Computed values

We ran DFT (LDA) on ordered Hf₀.₇₅Zr₀.₂₅S₂ (space group P3̄m1) and found that its atomic volume is 20.6 A^3/atom.
We ran OFR2 on zircon-type HfSiO₄ (under biaxial strain of -1.5% in the (001) plane) and found that its atomic volume is 10.5 A^3/atom. Experiment gives unstrained HfSiO4 (I41/amd) a volume of 10.73 Å³/atom (diffraction).